First-principles data

Experimentally, Fe (Fm-3m) has an ordered moment of 0.7 μB (γ, for Fe, neutron diffraction). Experimentally, Fe (Im-3m) has a transverse speed of sound of 3.2 km/s (isotropic average) and a Debye temperature of 477 K (calorimetric, limit T to 0 K). PBE gives austenite (iron) (remark: not the ground state) a largest spin moment on one atom of 1.101 μB, a transverse speed of sound in a polycrystal of 3.963 km/s and an elastic Debye temperature of 595.2 K.

PBE predicts that SrMn2Sn2 (Cmcm, orthorhombic) has a largest spin moment on one atom of 3.350 μB.

LDA gives SbFeO3 (R3c, rhombohedral) (alternating spin-up and spin-down (0001) planes) a largest spin moment on one atom of 3.320 μB.

PBE predicts that Mn2In3Pb2 (Pnma, orthorhombic) has a largest spin moment on one atom of 3.570 μB.

LDA predicts that Fe4C (Pm-3m, cubic) (alternating spin-up and spin-down (111) planes) has a largest spin moment on one atom of 2.477 μB and an energy relative to the ferromagnetic start of 47.63 meV per Fe atom.

WC predicts that Li4Co3OF8 (Cm) (+2% biaxial strain in the (100) plane, other dimensions held) has a largest spin moment on one atom of 2.678 μB.

r²SCAN predicts that Ba3VIr2O9 (P63/mmc, hexagonal) has a largest spin moment on one atom of 0.390 μB.

PBE predicts that Lu3Fe3Ga8 (Immm, orthorhombic) has a largest spin moment on one atom of 2.330 μB.

In experiments on MnO (Fm-3m), the ordered moment is 4.79 μB (for Mn). LAK gives wurtzite MnO (P63mc) (spins alternating (0001) planes) a largest spin moment on one atom of 4.356 μB.

rev-vdW-DF2 gives MnHfO2Br2 (Pmm2) (+1.2% uniaxial strain along [010]) a largest spin moment on one atom of 4.351 μB, an energy relative to the unstrained cell of 1.198 meV/atom and a uniaxial stress, positive in tension of 1.640 GPa.

r²SCAN gives Mn2Sb2Te5 (P-3m1, trigonal) a largest spin moment on one atom of 4.386 μB.

PBE gives Sc4MnSi3 (I4/mcm, tetragonal) a largest spin moment on one atom of 2.320 μB.

When MnSeO4 (Cmcm) is measured, the ordered moment is 4.76 μB (α, NiSO4 type, for Mn, 5 K, neutron diffraction). PBE+U predicts that manganese selenate (Cmcm, orthorhombic) (remark: not the ground state) has a largest spin moment on one atom of 4.526 μB.

r²SCAN predicts that CsRbMnF4 (Pna21, orthorhombic) has a largest spin moment on one atom of 4.550 μB.

r²SCAN gives LiNiZrO4 (Pmc21, orthorhombic) a largest spin moment on one atom of 0.940 μB.

Experimentally, InCrO3 (Pnma) has an ordered moment of 2.5 μB (for Cr, 1.5 K, neutron powder diffraction). TPSS predicts that InCrO3 (Pna21, orthorhombic) (moments aligned ferromagnetically) has a largest spin moment on one atom of 2.774 μB.

WC gives PbCo2ZrO6 (P4/mmm, tetragonal) (remark: doubtful) a largest spin moment on one atom of 0.001 μB.

In experiments on unstrained NiO (rhombohedral, R-3m), the ordered moment is 2 μB (for Ni, neutron diffraction). PBEsol predicts that nickel(II) oxide (R-3m, rhombohedral) (under biaxial strain of +2% in the (0001) plane) has a largest spin moment on one atom of 1.326 μB, an energy relative to the unstrained cell of 4.886 meV/atom and a mean in-plane stress, positive in tension of 4.944 GPa.

r²SCAN predicts that Ta3V4ReO20 (Pm, monoclinic) has a largest spin moment on one atom of 1.200 μB.

When NaMnAs (P4/nmm) is measured, the ordered moment is 4.01 μB (powder, for Mn, 14 K, neutron diffraction). PBE gives NaMnAs (P4/nmm) a largest spin moment on one atom of 3.427 μB.

r²SCAN predicts that Y2Mn2O7 (Fd-3m, cubic) has a largest spin moment on one atom of 2.970 μB.

PBE predicts that Mn2PbSn2 (Cmce, orthorhombic) has a largest spin moment on one atom of 3.300 μB.

PBE gives Li4MnF7 (F-43m) a largest spin moment on one atom of 3.697 μB.

PBE gives K3CrF7 (P4/mbm) a largest spin moment on one atom of 1.843 μB.

r²SCAN predicts that Fe2Se3O9 (P63/m, hexagonal) (uniaxial strain ∥ [0001]: -1.5%) (remark: not the ground state) has a largest spin moment on one atom of 4.115 μB, an energy relative to the unstrained cell of 1.257 meV/atom and a uniaxial stress, positive in tension of -1.646 GPa.

PBE+U predicts that Ba5Mn5O14 (P-3m1, trigonal) has a largest spin moment on one atom of 3.560 μB.

HSE06 gives WVS2Se2 (P3m1, trigonal) a largest spin moment on one atom of 1.027 μB.

r²SCAN predicts that YNiSn2O7 (Cmme, orthorhombic) has a largest spin moment on one atom of 0.960 μB.

r²SCAN gives BaMnIn4O8 (Imm2, orthorhombic) a largest spin moment on one atom of 4.590 μB.

r²SCAN gives sodium gadolinium sulfide (R-3m, rhombohedral) a largest spin moment on one atom of 6.764 μB.

PBE+U predicts that Tl2Ni2Si2O7 (Ama2, orthorhombic) has a largest spin moment on one atom of 1.810 μB.

mBJ gives NiSnI6 (R3, rhombohedral) a largest spin moment on one atom of 1.512 μB.